Compound  Symmetry  System  measured  Functional  Remark  Result
Ba6SrMg2Ca3  Imm2  -  -  DFT (LDA)  doubtful: it includes the strain energy of another functional's geometry  mixing energy relative to Ba2SrCa and Ba2MgCa in the F-43m structure 21.59 meV per atom
InScAl3Sb5  Imm2  -  -  DFT (r2SCAN)  -  theoretical density 4.434 g/cm³; ⟨d_NN⟩ 2.717 Å; a 4.453 Å; length of lattice vector b 4.454 Å; unit-cell edge length c 32.08 Å; Sc-site bond length averaged over the 4 nearest neighbours 2.847 Å
NbPd2  Immm  -  -  SevenNet-l3i5 (machine-learned potential)  -  E_form -0.42 eV per atom
ordered Mg0.75Zn0.25O  Pm-3m  -  -  N12-SX  -  calculated lowest direct bandgap 5.546 eV
Ba2LuAsO6  Fm-3m  -  -  PET-OMat-S (machine-learned potential)  without LO-TO splitting  top zone-centre optical mode 691 cm⁻¹
TiS2  P6_3mc  (0001)-plane biaxial strain: +1.6%  unstrained TiS2 (C2/m): volume = 39.12 Å³/atom (diffraction)  rVV10  -  volume 20.4 Å³ per atom
Y5Pb2O12  C2/m  -  -  MACE-MPA-0 (machine-learned potential)  -  volume 14.8 Å³ per atom
Sc3Ni2Cd  P4/mmm  -  -  DFT (PBEsol)  without LO-TO splitting  top zone-centre optical mode 259 cm⁻¹
Ca6S5Se  C2/m  at 8 GPa  -  DFT (r2SCAN)  -  longest Se–neighbour distance in the first coordination sphere 2.812 Å; volume strain ε_V -10.18 %
MgZnO2  P-4m2  +1% uniaxial strain along [001]  -  DFT (r2SCAN)  -  volume 11.8 Å³ per atom
Ba2SrSnSe3S  Pm  -  -  DFT (r2SCAN)  doubtful  harmonic mean of the directional hole effective masses 0.538 m_0
ringwoodite (Mg2SiO4)  -  (001)-plane biaxial strain: -3.6%  -  DFT (PBEsol)  -  total energy per atom referenced to zero strain 30.50 meV per atom; average in-plane normal stress (+ tensile, − compressive) -15.40 GPa